DFT (PBEsol) gives B2AsSb (P-4m2) a V/N of 15.7 Å3/atom.
DFT (PBEsol) predicts that CuAuSn (I4/mmm, tetragonal) has a V/N of 17.8 Å3/atom.
PET-OMat-S (machine-learned potential) gives Ta2WPtGe4 (Pm, monoclinic) a V/N of 16.5 Å3/atom.
PBE+D3(BJ) gives Bi2Sb2SeTe5 (P2/m, monoclinic) a V/N of 31.9 Å3/atom.
PET-MAD-S 1.6 (machine-learned potential) gives AlIn3As4 (P-43m, cubic) a V/N of 26.9 Å3/atom.
In experiments on Cu2As (P4/nmm), the volume is 14.21 Å³/atom (diffraction). DFT (PBEsol) predicts that Cu2As (P4/nmm, tetragonal) has a V/N of 13.7 Å3/atom.
DFT (PBEsol) gives WCo2 (Fd-3m, cubic) a V/N of 11.6 Å3/atom.
When AlN (P63mc) is measured, the volume is 10.43 Å³/atom (diffraction). DFT (PBE) gives layered hexagonal AlN a V/N of 10.0 Å3/atom.
DFT-LDA gives In4P3Sb (P-43m, cubic) a V/N of 26.6 Å3/atom.
Measurements on GaTeCl (Pnnm) find a volume of 28.80 Å³/atom (diffraction). r²SCAN+D3(BJ) predicts that GaTeCl (Pnnm, orthorhombic) has a V/N of 28.8 Å3/atom.
DFT-LDA predicts that Sr2SnTiO6 (P4/mmm, tetragonal) has a V/N of 12.3 Å3/atom.
Experiment gives Ga2S3 (Cc) a volume of 21.34 Å³/atom (294 K, diffraction). DFT-LDA gives Ga2S3 (Imm2, orthorhombic) a V/N of 20.6 Å3/atom.
DFT (PBEsol) gives Sc2GaN3 (P-3m1, trigonal) a V/N of 10.6 Å3/atom.
MACE-MPA-0 (machine-learned potential) gives TaNbN2 (Pm, monoclinic) a V/N of 11.4 Å3/atom.
In experiments on CdGeO3 (C2/c), the volume is 12.98 Å³/atom (diffraction). DFT-LDA gives CdGeO3 (R-3c) a V/N of 10.1 Å3/atom.
MACE-MPA-0 (machine-learned potential) gives InGaAl2Se6 (P1, triclinic) a V/N of 27.2 Å3/atom.
MACE-MPA-0 (machine-learned potential) gives TaNbO5 (Pmc21) a V/N of 17.6 Å3/atom.
SevenNet-0 (machine-learned potential) predicts that MgCdSe2 (R-3m) has a V/N of 22.4 Å3/atom.
PET-OMat-S+D3(BJ) (machine-learned potential) predicts that SiGe5N8 (I-4, tetragonal) has a V/N of 11.1 Å3/atom.
Measurements on Ni3S2 (R32) find a volume of 13.60 Å³/atom (diffraction). DFT (PBEsol) gives heazlewoodite (Ni3S2) a V/N of 12.9 Å3/atom.
SevenNet-l3i5 (machine-learned potential) predicts that Be2Zn6S6TeSe (Pm, monoclinic) has a V/N of 20.4 Å3/atom.
DFT (PBE) predicts that rock-salt YBi (Fm-3m, cubic) has a V/N of 31.7 Å3/atom.
DFT (PBE) predicts that AuNi3Sn4 (P2/m, monoclinic) has a V/N of 19.3 Å3/atom.
Experiment gives Fe2O3 (C2/c) a volume of 10.07 Å³/atom (293 K, diffraction). PET-OMat-S (machine-learned potential) predicts that Fe2O3 (R-3c, rhombohedral) has a V/N of 10.6 Å3/atom.